Computed values

MS0 gives Ni2DyP2 (I4/mmm, No. 139) a volume of 14 Å³ per atom.

PET-OMAD-S (machine-learned potential) gives Cd5ZnS5Se (P2, No. 3) a volume of 24 Å³ per atom.

HSE06 gives CsCu3SSe (Cm) a volume of 30 Å³ per atom.

HSE06+D3 predicts that HfSe3 (P21/m, No. 11) has a volume of 24 Å³ per atom.

Experimentally, Co3Ta (Pm-3m) has a volume of 12.36 Å³/atom (diffraction). EAM (force field) predicts that Co3Ta (P63/mmc, No. 194) has a volume of 12 Å³ per atom.

HSE06 gives Sn2PbK2Se4 (C2/m, No. 12) a volume of 32 Å³ per atom.

r2SCAN predicts that SrSnCdSb2 (Cmc21) has a volume of 31 Å³ per atom.

r2SCAN gives Pd3Sc2Mg (P4/mmm, No. 123) a volume of 17 Å³ per atom.

r2SCAN gives RhFeS4 (P21/c, No. 14) a volume of 14 Å³ per atom.

r2SCAN predicts that Zn2CdS3 (Imm2, No. 44) has a volume of 21 Å³ per atom.

PBEsol predicts that NbTaNa2Se3Te (Cm, No. 8) has a volume of 21 Å³ per atom.

Measurements on CuBa2Si2O7 (P-421m) find a volume of 15.19 Å³/atom (diffraction). r2SCAN+D4 gives CuBa2Si2O7 (P-421m, No. 113) a volume of 15 Å³ per atom.